Task: estimate the PET-OMat (a learned potential that was trained on PBE), at its own relaxed structure and not DFT's result for B19 TiPd (Pmma).
Answer: volume 16 Å3/atom
As measured, TiPd (Pm-3m) has a volume of 16.08 Å³/atom (diffraction).

Q: What does B3LYP give for TiRh3 (Pm-3m)?
A: The length of lattice vector a is 3.856 Å.
When TiRh3 (Pm-3m) is measured, a = 3.845 Å (AuCu3 type).

Task: estimate the BEEF-vdW result for Ag7PbP3S12 (P21/c) (remark: it relaxed far from the starting structure).
Answer: formation energy -0.2 eV per atom

Q: What does revPBE+D3 give for PbB4O7 (Pmn21)?
A: The formation energy is -2.2 eV per atom.
In the lab, it shows a formation enthalpy of -683 kcal/mol, or -2.47 eV/atom (polycrystal, 298 K, solution calorimetry).